Computed values

crystal & space group & experiment & method & remark & result \\
\hline
NaCu$_{3}$O$_{2}$ (sodium copper oxide) & Ibam, orthorhombic & - & DFT-HSE06 & - & calculated E$_{g}$ (direct) 2.28 eV; mass per unit volume 5.20 g/cm³; energy relative to competing phases 34 meV atom⁻¹ \\
Mg$_{4}$OF$_{6}$ & P4$_{2}$/nmc, tetragonal & - & DFT-r2SCAN & - & calculated E$_{g}$ (direct) 6.28 eV \\
BaRh$_{2}$Si$_{9}$ (barium rhodium silicide) & C2/c, monoclinic & - & DFT-HSE06 & - & calculated E$_{g}$ (direct) 0.54 eV; bandgap calculated with spin–orbit coupling (SOC) 0.34 eV \\
AgIn$_{3}$Sb$_{2}$Te$_{2}$ & P-4m2, tetragonal & - & DFT-HSE06 & - & calculated E$_{g}$ (direct) 0.45 eV; bandgap calculated with spin–orbit coupling (SOC) 0.22 eV \\
strontium orthogermanate (Sr$_{2}$GeO$_{4}$) & Pna2$_{1}$, orthorhombic & - & DFT-HSE06 & - & calculated E$_{g}$ (direct) 5.47 eV \\
PtGeS & Pca2$_{1}$, orthorhombic & - & DFT-HSE06 & - & calculated E$_{g}$ (direct) 2.01 eV \\
CsGaP (cesium gallium phosphide) & Immm, orthorhombic & - & DFT-HSE06 & - & calculated E$_{g}$ (direct) 1.19 eV; bandgap calculated with spin–orbit coupling (SOC) 0.27 eV \\
SrCu$_{2}$GeSe$_{4}$ & Ama2, orthorhombic & - & DFT-HSE06 & - & calculated E$_{g}$ (direct) 1.86 eV; bandgap calculated with spin–orbit coupling (SOC) 1.71 eV \\
Sr3Ru2O9 & P-1 & - & DFT-HSE06 & - & calculated E$_{g}$ (direct) 1.80 eV \\
luzonite Ga3AlAs4 & P-43m & Ga0.75Al0.25As (alloy, F-43m): band gap 1.81 eV (film, 300 K, direct, reflectivity) & DFT-HSE06 & - & calculated E$_{g}$ (direct) 1.75 eV \\
Ba$_{3}$Bi$_{2}$O (barium bismuth oxide) & Pbam, orthorhombic & - & DFT-HSE06 & - & calculated E$_{g}$ (direct) 0.72 eV \\
1T-Li$_{2}$MnO$_{2}$ & - & - & DFT-HSE06 & - & calculated E$_{g}$ (direct) 4.40 eV \\
Bi$_{2}$SbS$_{4}$Br & C2/m, monoclinic & - & DFT-HSE06 & - & calculated E$_{g}$ (direct) 1.10 eV \\
Tl2Au2P2Se6 & C2/m & - & DFT-HSE06 & - & calculated E$_{g}$ (direct) 1.75 eV; bandgap calculated with spin–orbit coupling (SOC) 1.69 eV \\
GaGeO3 & P-31m & - & DFT-HSE06 & - & calculated E$_{g}$ (direct) 3.97 eV; bandgap calculated with spin–orbit coupling (SOC) 3.87 eV \\
Ag$_{2}$CdSiTe$_{2}$Se$_{2}$ & C2, monoclinic & - & DFT-HSE06 & - & calculated E$_{g}$ (direct) 1.32 eV \\
TlSr$_{16}$Sc$_{15}$O$_{40}$ (thallium strontium scandium oxide) & Cm, monoclinic & - & DFT-HSE06 & - & calculated E$_{g}$ (direct) 4.39 eV; bandgap calculated with spin–orbit coupling (SOC) 4.37 eV \\
AgCuAl2S4 & I-42m & - & DFT-HSE06 & - & calculated E$_{g}$ (direct) 2.60 eV; bandgap calculated with spin–orbit coupling (SOC) 2.58 eV; mass per unit volume 3.68 g/cm³; energy relative to competing phases 38 meV atom⁻¹ \\
BaAg$_{2}$SiS$_{4}$ & I222, orthorhombic & BaAg2SiS4 (I-42m): smallest direct gap 2.7 eV (powder, diffuse reflectance) & DFT-HSE06 & - & calculated E$_{g}$ (direct) 2.25 eV \\
Ag$_{2}$HgGeTe$_{2}$S$_{2}$ & C2, monoclinic & - & DFT-HSE06 & - & calculated E$_{g}$ (direct) 1.11 eV; bandgap calculated with spin–orbit coupling (SOC) 0.97 eV \\
pyrite-type MgSe$_{2}$ & Pa-3, cubic & - & DFT-HSE06 & - & calculated E$_{g}$ (direct) 2.92 eV; bandgap calculated with spin–orbit coupling (SOC) 2.65 eV; mass per unit volume 4.49 g/cm³; energy relative to competing phases -15 meV atom⁻¹ \\
BaSeF$_{6}$ & R-3m, rhombohedral & - & DFT-HSE06 & - & calculated E$_{g}$ (direct) 5.55 eV; bandgap calculated with spin–orbit coupling (SOC) 5.35 eV \\
Li7NbO6 & R3 & - & DFT-HSE06 & - & calculated E$_{g}$ (direct) 5.62 eV; bandgap calculated with spin–orbit coupling (SOC) 5.36 eV \\
Pr$_{3}$TaO$_{4}$I$_{6}$ & P6$_{3}$/m, hexagonal & - & DFT-HSE06 & 4f levels left out & calculated E$_{g}$ (direct) 2.72 eV \\